DFT results

Ta$_{2}$NbN$_{3}$ (space group P$\bar{6}$m2, #187) was studied in PET-OMat-S (machine-learned potential), where its lowest optical phonon at the zone centre (negative if imaginary) equals 67.98 cm⁻¹.
Within DFT-HSE06, Ba2TiPbO6 (space group Fm-3m) is found to have a computed smallest direct gap of 2.590 eV.
Within DFT-PBE, wurtzite AlP (space group P63mc) (+1% uniaxial strain along [1-100]) is found to have a mean transverse strain of -0.244 %.
Within optB88-vdW, CuBiSeCl$_{2}$ (space group Cmcm, #63) (using the CuBiSCl$_{2}$ cell parameters) (remark: doubtful) is found to have a hole mass (harmonic mean over directions) of 1.199 m_e.
Within vdW-DF-cx, Mg$_{2}$Zn$_{2}$SeTe$_{3}$ (space group R3m, #160) is found to have a hole mass (harmonic mean over directions) of 0.294 m_e.
Within CHGNet 0.3.0 (machine-learned potential), galena (PbS) is found to have a volume of 27.2 Å³ per atom. In the lab, PbS (Fm-3m) shows a volume of 25.98 Å³/atom (200 K, diffraction).
Ge4SSe3 (space group P4/mmm) was studied in DFT-HSE06 (remark: doubtful: the step to a band edge, which was taken from another method's bands, may not hold here), where its computed band gap equals 0.00 eV. Experimentally, GeS0.25Se0.75 (alloy, Pnma) has a band gap of 1.27 eV (nanostructure, diffuse reflectance).
Within DFT (LDA), BaSnO$_{2}$ (space group P4mm, #99) is found to have a shear modulus (Hill average) of 36.03 GPa, a Young's modulus (Hill average) of 92.89 GPa, an elastic constant C11 of 134.8 GPa, an elastic constant C12 of 96.22 GPa and an elastic constant C13 of 58.81 GPa.
SrY (space group Cmmm, #65) was studied in DFT-r2SCAN (remark: doubtful), where its density of states within about 0.4 eV of the Fermi level equals 1.581 states/eV per atom.
Within DFT-PBE, TiWN (space group P3m1, #156) (+3% strain along the [0001] axis, no transverse cell relaxation) is found to have a mean distance to the nearest neighbour of 2.113 Å, a shortest distance from Ti to its first shell of neighbours of 2.096 Å and a longest distance from Ti to its first shell of neighbours of 2.096 Å.
Within DFT-PBE, Tm2Mn2In (space group P4/mbm) is found to have a lattice constant a of 7.261 Å and a lattice constant c of 3.999 Å.
Within DFT-PBEsol, Ag$_{3}$Cu$_{3}$In$_{2}$ (space group Pmm2, #25) (uniaxial strain ε = -2% along [100]) is found to have a volume of 16.5 Å³ per atom.
Rb2Ge2H5Br (space group P4/mmm) was studied in DFT-PBE, where its volume equals 19.0 Å³ per atom.
Within PBE+D3(BJ), ordered AlSe$_{0.5}$S$_{0.5}$ (space group R3m, #160) (ε$_{biax}$ = +1.2% in the (0001) plane) is found to have a computed smallest direct gap of 2.131 eV.
Ba$_{2}$ZnCoP$_{3}$ (space group C2/m, #12) was studied in DFT-PBE, where its volume equals 23.2 Å³ per atom.
Within DFT-PBE, ordered ZnSe$_{0.5}$Te$_{0.5}$ (space group P3m1, #156) is found to have an energy of formation of -0.55 eV per atom.
Within PBE+U, GdRhIn$_{4}$ (space group Pmma, #51) is found to have a computed gap between filled and empty bands at the mesh's k-points, which can be wider than the band gap (0 if under 0.1 eV) of 0.00 eV.
EuOs$_{2}$C$_{2}$ (space group Fddd, #70) was studied in PBE+U, where its lattice constant a equals 6.220 Å, its lattice constant b equals 9.246 Å and its lattice constant c equals 10.07 Å.
Within GLLB-SC, Sn3SiO8 (space group Cmmm) is found to have a hole mass (harmonic mean over directions) of 1.742 m_e.
Within DFT-r2SCAN, LiAgNi$_{2}$O$_{4}$ (space group P6$_{3}$/mmc, #194) is found to have a largest spin moment on one atom of 1.070 μB.
ZnCdTe2 (space group P-4m2) (at 3 GPa) was studied in DFT-r2SCAN, where its change in volume equals -5.693 %.
LuSi (space group Cmcm, #63) was studied in DFT-PBEsol, where its energy of formation equals -0.87 eV per atom.
Within revPBE, HfSc3N4 (space group Pm-3m) is found to have a volume of 11.7 Å³ per atom.
InS (space group P-6m2) was studied in HSE06@PBE, where its computed band gap equals 1.46 eV. When InS (Pnnm) is measured, the band gap is 1.9 eV (single crystal, 300 K, optical measurements).